SmRuSi (P4/nmm): calculated and measured properties

### Volume
| source | value | notes |
|---|---|---|
| GGA-PBEsol | 19.66 Å³/atom | calculated |
| r²SCAN | 20.03 Å³/atom | calculated |
| GGA-PBE | 20.15 Å³/atom | calculated |
| MACE-MPA-0 (machine-learned potential) | 20.17 Å³/atom | calculated |
| expt. | 19.50 Å³/atom | diffraction |

### Net moment
| source | value | notes |
|---|---|---|
| LDA (VWN) | 2.001 μB/atom | calculated |
| GGA-PBEsol | 2.02 μB/atom | calculated |
| TPSS | 2.014 μB/atom | calculated |
| DFT-LDA | 2.063 μB/atom | calculated |
| GGA-PBE | 2.025 μB/atom | calculated |
| expt. | 0.05 μB | saturation moment per atom, magnetization |

### Lattice constant c
| source | value | notes |
|---|---|---|
| GGA-PBE | 6.802 Å | calculated |
| GGA-PBEsol | 6.677 Å | calculated |
| expt. | 6.686 Å | diffraction |

### Lattice constant a
| source | value | notes |
|---|---|---|
| GGA-PBE | 4.256 Å | calculated |
| GGA-PBEsol | 4.204 Å | calculated |
| expt. | 4.183 Å | diffraction |